| crystal | symmetry | system | functional | remark | E_f [eV/atom] | experimental value |
|---|---|---|---|---|---|---|
| monoclinic MgV2O6 | C2/m | - | GGA-PBEsol | doubtful: it includes the strain energy of another functional's geometry | -2.4 | formation enthalpy -2200 kJ/mol (298 K, Kubaschewski's thermochemical tables) |
| Si2SeS3 | Cm | - | PET-OMAD-S+D3(BJ) (machine-learned potential) | - | -0.7 | - |
| orthorhombic WMoSTe3 | Pmc2_1 | - | rev-vdW-DF2 | - | -0.3 | - |
| ordered Sb2Se1.5S1.5 | - | sheet | DFT-LDA | - | -0.2 | - |
| trigonal Pt4O4SeS3 | P3m1 | - | r2SCAN+rVV10 | - | -0.5 | - |
| B2 ScAg | - | - | r²SCAN | doubtful: it includes the strain energy of another functional's geometry | -0.3 | formation enthalpy -52.5 kJ/mol |
| rhombohedral Y2HfB6 | R-3m | - | PET-OMAD-S (machine-learned potential) | - | -0.8 | - |
| monoclinic GeC5Si2 | Cm | - | r²SCAN | - | 0.2 | - |
| monoclinic HfGeO4 | P2_1/c | - | GGA-PBEsol | - | -2.6 | - |
| trigonal CoNiCu2Al6 | P3m1 | - | DFT-LDA | doubtful: it includes the strain energy of another functional's geometry | -0.4 | - |
| monoclinic Pt2SSe2Te | Pm | - | optB88-vdW | doubtful: it relaxed to a cell whose proportions differ from the given one's by over 8% | -0.4 | - |
| Ba3SrTaNbO9 | P3m1 | - | GGA-PBE | - | -2.9 | - |
| rhombohedral Cd4ZnS3Se2 | R3m | - | r²SCAN | doubtful: it includes the strain energy of another functional's geometry | -0.8 | - |
| Sn3SiGe2C2 | Cmm2 | - | optB88-vdW | - | 0.6 | - |
| orthorhombic YSc3In2N6 | Pmmm | - | DFT-LDA | doubtful: it includes the strain energy of another functional's geometry | -1.4 | - |
| triclinic Hf4As2O4BrCl | P1 | - | GGA-PBE | - | -2.2 | - |
| monoclinic HfZr2SnSe8 | C2/m | sheet, 1 layer | PBE+D3(BJ) | - | -1.0 | - |
| monoclinic InGa2Al2As4P | Cm | - | MACE-MPA-0 (machine-learned potential) | - | -0.4 | - |
| monoclinic Sn2GeSSe5 | Cm | - | PBE+D3(BJ) | - | -0.3 | - |
| monoclinic TiNbGeSi3 | C2 | - | GGA-PBE | doubtful: it includes the strain energy of another functional's geometry | -0.5 | - |
| orthorhombic PtNiGe2 | Pmc2_1 | - | GGA-PBE | doubtful: it includes the strain energy of another functional's geometry | -0.4 | - |
| monoclinic ordered Sn0.25Si0.25Ge0.5 | Pm | - | GGA-PBEsol | - | 0.1 | - |
| monoclinic Ge4SSeTe2 | Pm | sheet, 1 layer | r²SCAN | doubtful: it includes the strain energy of another functional's geometry | -0.1 | - |
| monoclinic ordered Hf0.5Zr0.5N | C2/m | - | BLYP | doubtful: it includes the strain energy of another functional's geometry | -1.7 | - |
| cubic Co4Cu5Si3 | P-43m | - | r²SCAN | doubtful: it includes the strain energy of another functional's geometry | 0.3 | - |
| orthorhombic NiAuSn8 | C222 | - | PET-OMat-S (machine-learned potential) | - | -0.1 | - |
| CdHgZr2P3Cl3 | Cm | - | DFT-LDA | doubtful: it includes the strain energy of another functional's geometry | -0.8 | - |
| orthorhombic In2Al3P4As | Imm2 | - | PET-OMat-S (machine-learned potential) | - | -0.4 | - |
| In6P2As3Sb | Cm | - | GGA-PBEsol | - | -0.2 | - |
| tetragonal ZrMoTe8 | P422 | - | GGA-PBEsol | - | -0.4 | - |
| orthorhombic Al6As4BiSb | C222 | - | PBE+D3(BJ) | doubtful: it includes the strain energy of another functional's geometry | -0.2 | - |
| orthorhombic Sn3PbGe2Si2 | Fmm2 | - | r2SCAN+SOC | doubtful: it includes the strain energy of another functional's geometry | 0.2 | - |